{"formula": "HfWN2", "sg": "P6_3/mmc", "xc": "r2SCAN meta-GGA", "magnetization M [μB per atom]": 0.0}
{"formula": "Hf3Pd2Te", "sg": "I4/mmm", "xc": "r2SCAN meta-GGA", "bulk elastic modulus [GPa]": 30}
{"formula": "CsBiO3", "sg": "P63/mmc", "xc": "r2SCAN meta-GGA", "mean atomic volume [A^3/atom]": 22}
{"formula": "La2TiTe4Se", "sg": "Pnma", "xc": "r2SCAN+rVV10", "formation energy per atom [eV per atom]": -1.6}
{"formula": "cubic ZrW2O8", "sg": "P2_13", "case": "H interstitial defect", "xc": "derived from HSE06, and from the study of a defect (r2SCAN, against HSE06's band edges)", "formation energy of H⁺ with the Fermi level at the H donor level [eV]": 1.42}
{"formula": "Li8Ba3Ca3Si4N12", "sg": "C2", "xc": "r2SCAN+rVV10", "formation energy per atom [eV per atom]": -1.1}
{"formula": "rock-salt LaSb", "case": "H interstitial defect", "xc": "r2SCAN meta-GGA", "binding energy (BE) of one additional H atom [eV]": -0.75, "volume change on inserting one H atom [Å^3]": -1.2, "net spin moment change of the simulation cell after inserting one hydrogen atom [Bohr magnetons]": 0.00}
{"formula": "Sc3HfC2", "sg": "R-3m", "xc": "r2SCAN meta-GGA", "bulk elastic modulus [GPa]": 102}
{"formula": "Ti5Ta3Al2B8C2 (0001)", "sg": "P6_3/mmc", "xc": "r2SCAN meta-GGA", "surface energy γ [J m-2]": 2.5}
{"formula": "Ca2SnO2 (001)", "sg": "P4/nmm", "xc": "r2SCAN meta-GGA", "remark": "on the CaO side of (001), O next to Ca, H to O", "r2SCAN energy of H2O fragments coadsorbed on neighboring sites [eV]": -0.89}
{"formula": "BaThO3", "sg": "R3c", "lab value": "BaThO3 (Pm-3m): volume = 17.98 Å³/atom (diffraction)", "xc": "r2SCAN+rVV10", "mean atomic volume [A^3/atom]": 18}
{"formula": "CsPt2Sn (001)", "sg": "Pmmn", "xc": "r2SCAN meta-GGA", "surface energy γ [J m-2]": 0.2}
{"formula": "LaSbI6", "sg": "P1", "xc": "HSE06 hybrid DFT", "computed smallest direct gap [eV]": 2.96, "computed Eg^SOC [eV]": 2.53}
{"formula": "WO3 (010)", "sg": "Pmn2_1", "case": "on: cation", "xc": "r2SCAN meta-GGA", "cation-site H2O adsorption energy [eV]": -0.93, "cation-site NH3 adsorption energy [eV]": -1.27, "adsorption energy difference (H2O minus NH3) at a metal or metalloid cation site [eV]": 0.34}
{"formula": "KAgS", "sg": "P4/nmm", "xc": "rev-vdW-DF2", "formation energy per atom [eV per atom]": -0.7}
{"formula": "La6Rh5", "sg": "Amm2", "xc": "r2SCAN meta-GGA", "mean atomic volume [A^3/atom]": 26}